Calculated properties

HSE06 predicts that Pb3HgSSe3 (space group Pm) (on the lattice of Cd3HgSSe3) has a calculated energy gap of 0.77 eV.
HSE06 predicts that TmMn2Sn2 (space group #139) (remark: doubtful: it relaxed to a cell whose proportions differ from the given one's by over 8%) has a DOS within ~0.2 eV of E_F of 0.339 states/eV per atom, a spin polarisation near the Fermi level of -49.04 % and a highest spin moment of any atom of 4.347 μ_B.
DD-r2SCANH predicts that CaAgTeF (space group #129) (under uniaxial strain of +1% in the [001] direction, other dimensions fixed) has a calculated energy gap of 2.51 eV.
PET-OMat-S (machine-learned potential) gives CuGe (space group #198) a formation enthalpy of 0.18 eV atom⁻¹.
r2SCAN+rVV10 predicts that Sc2Se2S (space group #160) has a frequency of the lowest Γ-point optical mode (negative values denote imaginary frequencies) of 76.17 1/cm.
PBEsol gives VMoP2 (space group #194) a DOS within ~0.2 eV of E_F of 0.511 states/eV per atom, a G_H of 144.5 GPa, a polycrystalline Young's modulus (Hill) of 353.5 GPa, a C11 of 323.0 GPa, a C12 of 108.3 GPa and a C13 of 162.3 GPa.
G0W0+BSE predicts that GaBrI2 (space group #2) (external pressure of 4 GPa) has a RI at 589 nm (incl. excitons) of 2.304.
HISS predicts that La2Pd4Ga3Si (space group #115) (remark: doubtful) has a DOS within ~0.2 eV of E_F of 0.395 states/eV per atom.
r²SCAN gives ZrTaGaC (space group P3m1) a calculated energy gap of 0.00 eV.
HSE06+D3 predicts that ZrTeSe4 (space group #12) (+1.5% (100) biaxial strain) has an average electron effective mass of 0.16 m₀.
r2SCAN+D3(BJ) gives C16F8I2 (space group #14) a shortest C–neighbor distance in the first coordination shell of 1.219 Å and a longest C–X distance (X = first-shell neighbor) of 1.415 Å.
rev-vdW-DF2 gives H3CdSBr3 (space group #1) an average electron effective mass of 0.28 m₀.
LDA gives rhombohedral graphite (carbon) (space group #166) (external pressure of 2 GPa) a mean atomic volume of 8.0 Å³/atom. Experimentally, C (R-3m) at ambient pressure has a volume of 8.74 Å³/atom (diffraction).
r²SCAN predicts that TiVGe2 (space group #25) (-1.5% (100) biaxial strain) has a mean atomic volume of 15.0 Å³/atom.
rev-vdW-DF2 predicts that ordered SnSe0.5Te0.5 (space group #31) has a calculated direct band gap of 0.615 eV.
PBEsol predicts that Co2TiSi2 (space group #139) (remark: without LO-TO splitting) has a top zone-centre optical mode of 563 1/cm.